Computed values

Crystal, Space group, System, Functional, Remark, Result, measured
cubic barium zirconium oxide, Pm-3m, "+2% biaxial strain parallel to (111), zero out-of-plane strain", MACE-MPA-0 (machine-learned potential), -, "E_strain 12.77 meV atom⁻¹; average in-plane normal stress (+ tensile, − compressive) 6.326 GPa", -
tetragonal ordered Ge0.5Si2.5N4, I-4, (001) plane strained biaxially by +3%, MACE-MPA-0 (machine-learned potential), -, "E_strain 19.44 meV atom⁻¹; average in-plane normal stress (+ tensile, − compressive) 10.29 GPa", -
monoclinic Nb2HfGeO8, Cm, -, DFT (LDA), -, me* 0.94 mₑ, -
orthorhombic silver tantalate (AgTaO3), Cmcm, -, PW91, -, atomic volume 18 Å3/atom, AgTaO3 (R3c): volume = 12.10 Å³/atom (diffraction)
α-elemental iron, -, (001) plane strained biaxially by +2%, DFT-PBEsol, -, DOS near EF (about ±0.2 eV) 0.936 states/eV per atom; average Fermi velocity 3.959 10⁵ m/s; spin polarization near the Fermi level 46.21 %; maximum atom-resolved spin moment 2.205 μ_B, "unstrained Fe (Im-3m): ordered moment = 2.2 μB (for Fe, polarized neutron diffraction)"
trigonal SnTiSe4, P3m1, +1.5% strain applied along the [0001] axis, DFT (LDA), without LO-TO splitting, highest phonon wavenumber at q = 0 (without LO–TO splitting) 275 cm^-1, -
Na2LiS3, Amm2, -1% biaxial strain in the (001) plane, DFT-PBEsol, -, me* 0.32 mₑ, -
anhydrite (CaSO4), Cmcm, "+1% biaxial strain in the (100) plane, other dimensions held", r2SCAN+rVV10, -, me* 0.51 mₑ, -
zinc-blende gallium mononitride, -, -, GFN1-xTB (tight binding), -, total energy per atom referenced to the wurtzite (B4) structure -10.87 meV atom⁻¹, -
trigonal Al2InScO6, P-3m1, -, DFT-PBEsol, -, hole effective mass (harmonic mean over directions) 1.553 mₑ, -
gamma′-Co3Ti, -, pressure: 16 GPa, PW91, -, DOS near EF (about ±0.2 eV) 1.141 states/eV per atom; average Fermi velocity 2.680 10⁵ m/s; spin polarization near the Fermi level -20.85 %, -
hexagonal-diamond germanium, -, lonsdaleite-type starting structure, DFT-PBE, doubtful, Voigt–Reuss–Hill shear modulus 42.93 GPa; Hill-averaged Young's modulus 103.8 GPa; c11 121.9 GPa; c12 28.16 GPa; c13 24.32 GPa; c33 138.5 GPa, "Ge (Fd-3m): shear modulus = 54.6 GPa, Young's modulus = 138 GPa"